First-principles data

r2SCAN gives Ba2InLi6 (P-3m1, trigonal) a ρ of 2.740 g cm⁻³, a mean nearest-neighbour (NN) spacing of 3.126 Å, a unit-cell edge length a of 6.446 Å, a cell parameter along the c axis of 7.261 Å and a mean Li-site bond distance (CN = 5) of 3.066 Å.

PBEsol predicts that O3SbSc3 (C2/m, monoclinic) has a ρ of 4.825 g cm⁻³, a mean nearest-neighbour (NN) spacing of 2.189 Å, a unit-cell edge length a of 12.22 Å, a unit-cell parameter b of 3.482 Å, a cell parameter along the c axis of 11.09 Å and a β angle of the conventional unit cell of 117.3 °.

r2SCAN gives Au3CaNi2 (P6/mmm, hexagonal) a ρ of 11.64 g cm⁻³, a mean nearest-neighbour (NN) spacing of 2.686 Å, a unit-cell edge length a of 5.483 Å, a cell parameter along the c axis of 4.100 Å and a mean Ca-site bond distance (CN = 18) of 3.337 Å.

r2SCAN+D3(BJ) gives C4I2F6Te (C2/c) a ρ of 3.298 g cm⁻³, a mean nearest-neighbour (NN) spacing of 1.629 Å, a unit-cell edge length a of 9.358 Å, a unit-cell parameter b of 13.10 Å, a cell parameter along the c axis of 9.258 Å and a β angle of the conventional unit cell of 105.3 °.

r2SCAN+rVV10 predicts that HfSe5Te5Zr4 (P3m1, trigonal) has a ρ of 6.155 g cm⁻³, a mean nearest-neighbour (NN) spacing of 2.773 Å, a unit-cell edge length a of 3.887 Å, a cell parameter along the c axis of 32.50 Å and a mean Zr-site bond distance (CN = 6) of 2.779 Å.

PBEsol predicts that Al8Fe6IrPd (I4/mmm, tetragonal) has a ρ of 7.314 g cm⁻³, a mean nearest-neighbour (NN) spacing of 2.483 Å, a unit-cell edge length a of 5.792 Å, a cell parameter along the c axis of 11.50 Å and a mean Pd-site bond distance (CN = 14) of 2.695 Å.

r2SCAN gives RbCu2Zn2As3 (P-4m2) a ρ of 5.648 g cm⁻³, a mean nearest-neighbour (NN) spacing of 2.600 Å, a unit-cell edge length a of 4.025 Å, a cell parameter along the c axis of 10.31 Å and a mean Cu-site bond distance (CN = 9) of 2.728 Å.

PBEsol predicts that GaO4V (P1, triclinic) has a ρ of 4.317 g cm⁻³, a mean nearest-neighbour (NN) spacing of 1.752 Å, a unit-cell edge length a of 6.085 Å, a unit-cell parameter b of 6.770 Å, a cell parameter along the c axis of 7.965 Å and an average V-site bond length (first coordination sphere) of 1.983 Å.

PBEsol predicts that WCo7 (Fm-3m) (+1% biaxial strain in the (001) plane) has a ρ of 11.31 g cm⁻³, a mean nearest-neighbour (NN) spacing of 2.483 Å, a shortest bond length from W to its first coordination sphere of 2.483 Å, a d_max from W to its first coordination shell of 2.511 Å and a relative change in the (001) interplanar spacing of -1.298 %.

r2SCAN predicts that LuSi2Zr (Amm2, orthorhombic) has a ρ of 7.189 g cm⁻³, a mean nearest-neighbour (NN) spacing of 2.627 Å, a unit-cell edge length a of 3.770 Å, a unit-cell parameter b of 3.915 Å, a cell parameter along the c axis of 10.09 Å and a mean Zr-site bond distance (CN = 7) of 2.838 Å.

PBEsol predicts that GaHfMn (I4mm, tetragonal) has a ρ of 11.15 g cm⁻³, a mean nearest-neighbour (NN) spacing of 2.623 Å, a unit-cell edge length a of 3.198 Å, a cell parameter along the c axis of 8.827 Å and a mean Hf-site bond distance (CN = 14) of 2.894 Å.

r2SCAN predicts that CoIrMgZr (P4/nmm, tetragonal) has a ρ of 9.507 g cm⁻³ and a mean nearest-neighbour (NN) spacing of 2.725 Å.

r2SCAN gives Ir3Ni2Pd2 (R3m, rhombohedral) a ρ of 16.01 g cm⁻³, a mean nearest-neighbour (NN) spacing of 2.559 Å, a unit-cell edge length a of 2.697 Å, a cell parameter along the c axis of 44.81 Å and a mean Ir-site bond distance (CN = 12) of 2.673 Å.

r2SCAN+D3(BJ) gives S2Ta (Fmm2, orthorhombic) (relaxed from Cmm2) a ρ of 6.898 g cm⁻³, a mean nearest-neighbour (NN) spacing of 2.464 Å, a unit-cell edge length a of 3.328 Å, a unit-cell parameter b of 12.36 Å, a cell parameter along the c axis of 5.736 Å and a minimum distance from Ta to any other atom of 2.464 Å. When S2Ta (β, hexagonal) is measured, the density is 7.05 g/cm³.

HSE06 gives BiCa2O6Ta (Fm-3m, cubic) a ρ of 6.255 g cm⁻³, a mean nearest-neighbour (NN) spacing of 2.198 Å, a unit-cell edge length a of 8.440 Å and a mean Ca-site bond distance (CN = 12) of 2.987 Å.

PBEsol gives CrPd12 (Im-3, cubic) (remark: not the ground state) a ρ of 11.48 g cm⁻³, a mean nearest-neighbour (NN) spacing of 2.602 Å, a unit-cell edge length a of 7.271 Å and a mean Cr-site bond distance (CN = 12) of 2.602 Å.

r2SCAN gives Cu2La4PdPt (Pmm2, orthorhombic) a ρ of 8.041 g cm⁻³, a mean nearest-neighbour (NN) spacing of 2.958 Å, a unit-cell edge length a of 4.000 Å, a unit-cell parameter b of 4.615 Å, a cell parameter along the c axis of 11.01 Å and a mean Cu-site bond distance (CN = 9) of 3.056 Å.

rVV10 predicts that C10H12N2S4 (P-1, triclinic) has a ρ of 1.557 g cm⁻³, a mean nearest-neighbour (NN) spacing of 1.210 Å, a unit-cell edge length a of 5.648 Å, a unit-cell parameter b of 7.357 Å, a cell parameter along the c axis of 8.216 Å and an average S-site bond length (first coordination sphere) of 1.767 Å.

PBEsol gives EuSb2Zn2 (P-3m1, trigonal) a ρ of 6.937 g cm⁻³, a mean nearest-neighbour (NN) spacing of 2.784 Å, a unit-cell edge length a of 4.486 Å, a cell parameter along the c axis of 7.228 Å and a mean Zn-site bond distance (CN = 11) of 3.289 Å. In experiments on it, a = 4.487, c = 7.612 Å (trigonal, single crystal, single-crystal X-ray diffraction).

r2SCAN predicts that Ge3S4Zn (R-3m, rhombohedral) has a ρ of 4.543 g cm⁻³, a mean nearest-neighbour (NN) spacing of 2.640 Å, a unit-cell edge length a of 3.771 Å, a cell parameter along the c axis of 36.63 Å and a mean Ge-site bond distance (CN = 6) of 2.687 Å.

rVV10 gives S8SnV2W (P2/m, monoclinic) a ρ of 4.633 g cm⁻³, a mean nearest-neighbour (NN) spacing of 2.434 Å, a unit-cell edge length a of 6.052 Å, a unit-cell parameter b of 3.410 Å, a cell parameter along the c axis of 11.48 Å and a β angle of the conventional unit cell of 90.48 °.

r2SCAN+D3(BJ) predicts that SeTeZr (P1, triclinic) has a ρ of 5.795 g cm⁻³, a mean nearest-neighbour (NN) spacing of 2.751 Å, a unit-cell edge length a of 7.555 Å, a unit-cell parameter b of 7.656 Å and a cell parameter along the c axis of 7.761 Å.

r2SCAN predicts that FeMgIn3 (Pm-3m) (remark: not the ground state; doubtful) has a ρ of 5.859 g cm⁻³, a mean nearest-neighbour (NN) spacing of 2.673 Å, a unit-cell edge length a of 4.937 Å and a mean Fe-site bond distance (CN = 6) of 2.469 Å.

r2SCAN gives Ru4SnZn3 (I4/mmm, tetragonal) a ρ of 10.54 g cm⁻³, a mean nearest-neighbour (NN) spacing of 2.604 Å, a unit-cell edge length a of 4.324 Å, a cell parameter along the c axis of 12.11 Å and a mean Ru-site bond distance (CN = 14) of 2.815 Å.

r2SCAN predicts that Cu2Nb (I4/mmm, tetragonal) has a ρ of 8.905 g cm⁻³, a mean nearest-neighbour (NN) spacing of 2.567 Å, a unit-cell edge length a of 2.717 Å, a cell parameter along the c axis of 11.11 Å and a mean Nb-site bond distance (CN = 12) of 2.748 Å.

r2SCAN predicts that Br5IrTl2 (P4/mmm, tetragonal) has a ρ of 6.274 g cm⁻³, a mean nearest-neighbour (NN) spacing of 2.772 Å, a unit-cell edge length a of 7.252 Å, a cell parameter along the c axis of 5.036 Å and a mean Tl-site bond distance (CN = 10) of 3.601 Å.

r2SCAN predicts that LuSe2 (C2/m, monoclinic) has a ρ of 6.854 g cm⁻³, a mean nearest-neighbour (NN) spacing of 2.651 Å, a unit-cell edge length a of 14.59 Å, a unit-cell parameter b of 4.057 Å, a cell parameter along the c axis of 5.535 Å and a β angle of the conventional unit cell of 99.91 °.

PBEsol predicts that BrLaO2Sn (Fmm2, orthorhombic) has a ρ of 6.402 g cm⁻³, a mean nearest-neighbour (NN) spacing of 2.473 Å, a unit-cell edge length a of 5.656 Å, a unit-cell parameter b of 17.05 Å and a cell parameter along the c axis of 11.93 Å.

r2SCAN+D3(BJ) predicts that As4Ti (Cmmm, orthorhombic) has a ρ of 5.939 g cm⁻³, a mean nearest-neighbour (NN) spacing of 2.508 Å, a unit-cell edge length a of 5.403 Å, a unit-cell parameter b of 10.84 Å, a cell parameter along the c axis of 3.319 Å and a mean As-site bond distance (CN = 2) of 2.486 Å.

r2SCAN predicts that ordered Ti0.0625Zr0.9375 (Pm-3m, cubic) has a ρ of 6.489 g cm⁻³, a mean nearest-neighbour (NN) spacing of 3.037 Å, a unit-cell edge length a of 7.130 Å and a mean Zr-site bond distance (CN = 8) of 3.095 Å.

r2SCAN gives VNi2Sn (P21/m) a ρ of 8.720 g cm⁻³, a mean nearest-neighbour (NN) spacing of 2.494 Å, a unit-cell edge length a of 5.167 Å, a unit-cell parameter b of 4.098 Å, a cell parameter along the c axis of 5.702 Å and a β angle of the conventional unit cell of 115.1 °.

r2SCAN+rVV10 predicts that HfPt3Se10Sn (P3m1, trigonal) has a ρ of 8.067 g cm⁻³, a mean nearest-neighbour (NN) spacing of 2.583 Å, a unit-cell edge length a of 3.749 Å, a cell parameter along the c axis of 28.27 Å and a mean Hf-site bond distance (CN = 6) of 2.669 Å.